quadruple perovskite GdCu3Fe4O12: theory against experiment

Néel temperature
- calculated, r²SCAN: 591 K
- lab: 240 K (perovskite, approximate)

Volume
- calculated, r2SCAN+U: 10.05 Å³/atom
- lab: 9.85 Å³/atom (300 K, diffraction)